Computed values

Ge2 N8 Si3 Zr1 in R-3m by DFT-PBEsol => hole mass (harmonic mean over directions) 0.496 m_e, energy of mixing from Ge3Si3N8 and Zr3Si3N8 in the R-3m structure 86.17 meV/atom
InGa3P4 in R3m, Hg substituting for Ga (site 3 of 3), under +3% of biaxial strain in the (0001) plane ({111} on the underlying cubic axes), 1 in 12 by vdW-DF-C09 (remark: doubtful: it includes the strain energy of another functional's geometry) => substitution energy 1.6 eV
hcp Cd in P63/mmc, (0001) surface, 15.9 Å film by SCAN (remark: doubtful: it includes the strain energy of another functional's geometry) => surface energy 0.3 J/m²; vs experiment: Cd (phase not stated): mean surface energy 0.67 J/m² (573 K)
alpha-GeSe in Pnma by DFT (LDA) (remark: doubtful: it includes the strain energy of another functional's geometry) => formation energy -0.2 eV per atom; vs experiment: formation enthalpy -50.3 kJ/mol (298.15 K, fluorine combustion calorimetry)
In3PAs2 in I-4m2 by DFT-PBEsol => computed band gap 0.0 eV; vs experiment: In3PAs2 (alloy, F-43m): band gap 0.7 eV (0 K, transmission edge and photoluminescence)
Si7C in P-1, N substituting for C, 1 in 4 by WC (remark: doubtful: it includes the strain energy of another functional's geometry) => substitution energy -1.2 eV
N1 Na1 O2 in Imm2, (010) surface, 8.1 Å thick film by LAK => ionization energy 6.6 eV
Ga2TeSe in R3m, sheet, 2 layers by r2SCAN+D3(BJ) (remark: doubtful) => ionization energy 5.0 eV
Bi3Se4 in R-3m, sheet, 2 layers by rVV10 => work function 4.7 eV
As2 Ir1 La1 Ni1 in P4/nmm by DFT-PBEsol => density of states within about 0.2 eV of the Fermi level 0.525 states/eV per atom
Li1 Na2 Sb1 in P6_3mc by DFT-PBEsol => bulk modulus 20 GPa
Bi1 Sb1 Te3 in R-3m, free-standing 2D crystal, 1-layer slab by r2SCAN+D3(BJ) (remark: doubtful) => electron affinity 4.2 eV
Au2 Cu1 Sn3 in P6_3/mmc, substitutional Ga impurity at the Au site (Ga(Au)), 25% Ga substitution by DFT-PBEsol => lattice constant a 4.329 Å, lattice constant c 15.72 Å, mean distance from the doped site to its 8 nearest neighbours 2.794 Å, change in volume per atom 0.917 %
Al3 As2 P1 in P3m1, (11-20) surface, 4.0 Å thick film by vdW-DF-cx => electron affinity 3.6 eV
C1 Ge1 Si1 Sn1 in Pm by DFT-PBE => density of states within about 0.4 eV of the Fermi level 0.110 states/eV per atom
Au2 Ba1 Mn1 in P4/mmm, (110) surface, 7.3 Å thick film by RPBE (remark: doubtful: it includes the strain energy of another functional's geometry) => surface energy 0.1 J/m²